DFT results

rhombohedral BiSb3Sn4O14 (R-3m) by GGA-PBE -> ρ 6.958 g/cc, avg. NN distance rNN 2.147 Å, cell parameter a 7.545 Å, c 18.49 Å, mean separation ⟨d⟩ between bismuth and its 8 closest neighbors 2.538 Å, mean separation ⟨d⟩ between antimony and its 8 closest neighbors 2.513 Å
orthorhombic K2NaAlAsP (Ima2) by PET-OMat-S (machine-learned potential) -> K0 22 GPa
Ni2GeSi (P21) by PET-OMat-S (machine-learned potential) (remark: without LO-TO splitting) -> highest-frequency Γ mode without LO–TO splitting 356 cm^-1
tetragonal YLuV2O8 (I-4) by GGA-PBE -> computed band-gap energy 2.57 eV
tetragonal BaFe2As2 (I4/mmm), (100) surface, 11.7 Å film by GGA-PBEsol (remark: doubtful) -> avg. NN distance rNN 2.473 Å, slab thickness between the outermost nuclei 9.962 Å, minimum distance between any two atoms 2.225 Å
cubic Cs3RbCl4 (Im-3m) by GGA-PBEsol -> vL (polycrystal) 2.918 km s⁻¹, polycrystalline shear wave velocity 1.671 km s⁻¹, θD^el 172.6 K
trigonal VPt3Se8 (P-3m1), 2D slab, 1-layer slab by PW91 -> computed band-gap energy 0.00 eV
K (Im-3m), (001) surface, 7.8 Å film by r²SCAN (remark: doubtful: the k-mesh, or the interpolation on it, may be too coarse) -> average DOS within approximately ±0.2 eV of the Fermi level 0.910 states/eV per atom
monoclinic CrNbS2Se2 (P2/m), 2D slab, N = 2 layers by GGA-PBE -> work function 5.39 eV
ZrMoTe8 (P422) by GGA-PBEsol -> cell volume per atom 28.8 Å³ per atom
osbornite (TiN), neutral interstitial nitrogen, 32-atom host supercell by GGA-PBE -> largest host-atom relaxation distance 0.648 Å
NaMnO2 (P2/c), neutral O interstitial, 32-atom cell by GGA-PBE -> total spin magnetic moment of the cell 0.000 Bohr magnetons, highest spin moment of any atom 3.047 Bohr magnetons
monoclinic Ti5Te2Se2 (C2/m) by GGA-PBEsol (remark: without LO-TO splitting) -> highest-frequency Γ mode without LO–TO splitting 307 cm^-1
trigonal ZrTiCl6 (P-31m), selenium on the chlorine site, 5.56% Se doping by PBE+D3(BJ) (remark: doubtful) -> average DOS within approximately ±0.4 eV of the Fermi level 0.323 states/eV per atom, spin polarization P close to the Fermi level 26.05 %
2H β-GaSe, 2D slab, N = 2 layers by DFT-LDA -> ionisation energy 5.53 eV [experimental value: GaSe (P-6m2): ionisation energy 5.4 eV (ultraviolet photoemission in ultrahigh vacuum)]
orthorhombic Ga2SiO5 (Pnma), neutral gallium-site vacancy (6-fold site), 32-atom host supercell by GGA-PBE -> mean outward NN displacement Δr around the defect 0.203 Å, largest host-atom relaxation distance 0.361 Å
WTiO4 (Pmn21), (100) surface, 5.7 Å film by GGA-PBEsol -> specific surface energy 1.27 J/m^2
γ-InSe (R3m), 2D slab, 1-layer slab by MACE-MPA-0+D3(BJ) (machine-learned potential) -> energy of cleavage 0.28 J/m^2
Ge4TeS3, sheet by GGA-PBEsol (remark: doubtful: it includes the strain energy of another functional's geometry) -> formation energy -0.13 eV atom⁻¹
orthorhombic Pt2GeSi (100) (Pmma), 9.9 Å thin film by WC -> average DOS within approximately ±0.2 eV of the Fermi level 0.182 states/eV per atom
tetragonal TaRuN (P4/nmm), neutral ruthenium-site vacancy, 24-atom host supercell by GGA-PBE -> average DOS within approximately ±0.4 eV of the Fermi level 0.585 states/eV per atom
YAlInN3 (P3m1), (11-20) surface, 6.5 Å film by r²SCAN -> specific surface energy 1.61 J/m^2
hexagonal Ba3SrH6N2Se12 (P-6), phosphorus on the selenium site (2-fold site), 1 of 12 replaced by PW91 -> total spin magnetic moment of the cell 1 Bohr magnetons, highest spin moment of any atom 0.354 Bohr magnetons
monoclinic MoP2 (C2/m) by MACE-MPA-0 (machine-learned potential) -> modulus of rigidity (Hill average) 88.67 GPa, aggregate Young's modulus Y (VRH) 225.9 GPa